Crystal & Space group & Method & Result & experimental value \\
\hline
LaMg3N3 & P63/mmc & r2SCAN & magnetic moment 0.00 μB per atom & - \\
LaOsTcO6 & P312 & r2SCAN+rVV10 & volume 13.6 Å³ per atom & - \\
CsCuCoF7 & Pc & r2SCAN+U & formation energy -2.17 eV per atom & - \\
BiOsO4 & P2/c & r2SCAN & magnetic moment 0.00 μB per atom & - \\
LiMgAs & R-3m & r2SCAN+rVV10 & volume 19.6 Å³ per atom & - \\
NaAgP2S6 & C2 & HSE06 & magnetic moment 0.00 μB per atom & - \\
phoenicochroite (lead chromate oxide) & - & r2SCAN & formation energy -1.67 eV per atom & formation enthalpy -1172 kJ/mol (298.15 K, acid solution calorimetry) \\
KFeHgAs & P4/nmm & r2SCAN & largest atomic moment 2.97 μB; magnetisation 0.00 T; size of the spin polarisation at Fermi level 0.0 %; lead of parallel spins over the best other order -267 meV per magnetic atom & - \\